When tetragonal intermetallic Hf5Cd4Al in P4/mmm (under biaxial strain of +1.5% in the (001) plane, other dimensions fixed) is calculated with DFT (PBEsol), the calculated band gap E_g is 0.00 eV. We ran hybrid DFT (HSE06) on rhombohedral intermetallic Ni2RhAl4 in R-3m (cell parameters taken from Ir2RhAl4) and found that its calculated band gap E_g is 0.00 eV. We ran HSE06+D3(BJ) on V2Zr2Se7Te in Pm (on the lattice of Hf2Zr2Se7Te) and found that its calculated band gap E_g is 0.00 eV. We ran TPSSh on monoclinic Bi2Sb4SeTe8 in Cm and found that its calculated band gap E_g is 0.61 eV. We ran HSE12s on tetragonal BaLaMn2S5 (barium lanthanum manganese sulfide) in P4/mmm (+1.5% biaxial strain parallel to (001)) and found that its calculated band gap E_g is 0.00 eV. When hexagonal UCo4B (uranium cobalt boride) in P6/mmm is calculated with DFT (LDA) (remark: doubtful), the calculated band gap E_g is 0.00 eV. We ran DFT (LDA) on monoclinic NO2 in P2_1/c and found that its calculated band gap E_g is 2.47 eV. We ran r2SCAN+rVV10 on rhombohedral P4Te3 in R-3m and found that its calculated band gap E_g is 0.00 eV. We ran MS0 on monoclinic intermetallic VMo2 in P2_1/m and found that its calculated band gap E_g is 0.00 eV. When monoclinic C5Cl3BrOS in P2_1/c is calculated with mTASK, the calculated band gap E_g is 3.57 eV. We ran DFT (LDA) on orthorhombic intermetallic MoPt2Co in Cmcm and found that its calculated band gap E_g is 0.00 eV. We ran evGW0@r2SCAN on a 2D sheet of PbFBr and found that its calculated band gap E_g is 5.32 eV. We ran PBEsol+DMFT on Ti4NbCo5 in P4/mmm (-1.6% biaxial strain in the (100) plane) and found that its calculated band gap E_g is 0.00 eV. When tetragonal Ba2RuHgN (barium ruthenium mercury nitride) in P4/mmm is calculated with hybrid DFT (HSE06), the calculated band gap E_g is 0.00 eV. When Cr3Si-type Mo3Si (-4.5% [001] uniaxial strain) is calculated with M11-L, the calculated band gap E_g is 0.00 eV. Experimentally, unstrained Mo3Si (Pm-3n) has a band gap of 0 eV (a metal, no gap). We ran HISS on LaNiSi in I41md (on the lattice of SmNiSi) and found that its calculated band gap E_g is 0.00 eV. As measured, unstrained LaNiSi (I41md) has a band gap of 0 eV (a metal, no gap).